Within LDA, HgCl2 (Pnma) is found to have a computed VBM–CBM gap of 2.60 eV. In experiments on HgCl2 (Pnma), the band gap is 4.4 eV.
Tl2Te3 (Cc) was studied in optB88-vdW, where its computed VBM–CBM gap equals 0.39 eV. In the lab, Tl2Te3 (C2/c) shows a band gap of 0.68 eV.
1:2 ordered perovskite Ba3MgNb2O9 was studied in LDA, where its ε(0) equals 35.4. In the lab, it shows a static permittivity of 32 (perovskite, ceramic, at about 10 GHz).
Within r2SCAN, TiCl4 (P21/c) is found to have an atomization energy per atom of 3.81 eV per atom.
Sr3Ga3TaSi2O14 (P321) was studied in BLYP, where its lattice parameter along the a axis equals 8.503 angstrom and its c equals 5.165 angstrom. As measured, Sr3Ga3TaSi2O14 (P321) has a = 8.293, c = 5.077 Å (single crystal, single-crystal X-ray diffraction).
Within revPBE, LiZnPO4 (Cc) (remark: of the electrons alone, at long wavelengths) is found to have an optical refractive index of 1.62 and a birefringence Δn of 0.0109.
chalcopyrite CuInSe2 (I-42d) was studied in RPBE, where its orientation-averaged shear modulus G equals 20.9 GPa, its Young's modulus of a randomly oriented polycrystal equals 54.4 GPa, its ν (polycrystalline) equals 0.303, its c11 equals 62.8 GPa, its c12 equals 37.5 GPa and its c13 equals 37.7 GPa. Experimentally, it has a shear modulus of 21.81 GPa (polycrystal, 295 K, from pulse-echo speeds of sound), a Young's modulus of 68.8 GPa (chalcopyrite, ultrasound) and a Poisson's ratio of 0.35 (polycrystal, 295 K, from pulse-echo speeds of sound).
delafossite CuAlO2 (R-3m) was studied in RPBE, where its ε(0) equals 9.8. In the lab, CuAlO2 (R-3m) shows a static permittivity of 9.3 (single crystal, in the basal plane, infrared reflectance and fringe fit).
NZP-type RbTi2(PO4)3 was studied in r2SCAN+D4, where its K_0 equals 128 GPa. Experimentally, it has a bulk modulus of 104 GPa (R-3c, single crystal, high-pressure single-crystal XRD).
Within PBE+D3, ZrPt (Cmcm) is found to have an E_f of -1.08 eV per atom. As measured, ZrPt (Cmcm) has a formation enthalpy of -190 kJ/mol.
antifluorite Be2B (Fm-3m) was studied in MS2, where its c33 equals 245 GPa, its c44 equals 133 GPa and its c66 equals 133 GPa.
Within r2SCAN0, CrF3 (R-3c) is found to have an E_f of -3.34 eV per atom. Experimentally, it has a formation enthalpy of -1110 kJ/mol (298 K).